With r2SCAN+rVV10, we obtain for a (010)-oriented surface of Na2CdTe2 (Ibam, #72) a γ_surf of 0.28 J m⁻².
With r²SCAN, we obtain for CdGe2O5 (P-1) a ρ_calc of 6.24 g/cm3, an energy above the convex hull of competing phases of 7 meV/atom and a cohesive energy of the solid of 4.58 eV atom⁻¹.
Calculations on Sr2BiO4 (Pbam, #55) with r2SCAN+rVV10 yield a bulk modulus K of 103 GPa.
Calculations on HfFeAs (Pnma, #62) with r²SCAN yield a total magnetic moment per atom of 0.00 μB/atom.
Calculations on NiZr2Te4 (C2/m, #12) with r²SCAN (remark: the magnetic order is undecided) yield a maximum magnetic moment on an individual atom of 0.45 Bohr magnetons, a saturation magnetization of 0.02 T, a magnitude of the spin polarisation of the Fermi-level density of states of 29 % and an energetic preference for ferromagnetism over the lowest-lying alternative ordering of -4 meV per magnetic atom.
With r²SCAN, we obtain for a (211)-oriented surface of double perovskite Sr2MgTeO6 (I4/m, #87) a γ_surf of 1.47 J m⁻².
With r²SCAN, we obtain for VWSb (I4/mmm, #139) a ρ_calc of 10.08 g/cm3, a cohesive energy of the solid of 5.10 eV atom⁻¹ and a DOS at the Fermi level of 0.403 per eV per atom.
With r2SCAN+rVV10, we obtain for RbZr4Cl5 (P2/c, #13) a ΔHf of -1.69 eV atom⁻¹.
With HSE, we obtain for Mg3WN4 (I-43m, #217) a total magnetic moment per atom of 0.00 μB/atom.
With r²SCAN, we obtain for Ba3SiO5 (I4/mcm) a cell volume per atom of 16.7 A^3/atom. In the lab, it shows a volume of 16.62 Å³/atom (diffraction).
Calculations on YSc2PbN (P4/mmm, #123) with r²SCAN (remark: the magnetic order is undecided) yield an energetic preference for ferromagnetism over the lowest-lying alternative ordering of 1 meV per magnetic atom.
Calculations on CaTi4O8 (P-1, #2) with r2SCAN+U+rVV10 yield a bulk modulus K of 93 GPa.
Calculations on Ti4C3As (P63/mmc, #194) with GGA-PBEsol yield a cell volume per atom of 11.4 A^3/atom.
With HSE, we obtain for BS (R-3m, #166) a calculated energy band gap of 3.68 eV. Experimentally, it has a band gap of 3.1 eV (rhombohedral layered r-BS, powder, 300 K, UV-visible absorption spectroscopy).
Calculations on Y2SiO4Te (Pbcm, #57) with r²SCAN yield a ρ_calc of 5.59 g/cm3, an energy above the convex hull of competing phases of 26 meV/atom and a cohesive energy of the solid of 6.48 eV atom⁻¹.
With HSEsol, we obtain for Bi3Sb3F22 (P1) a ΔHf of -2.43 eV atom⁻¹.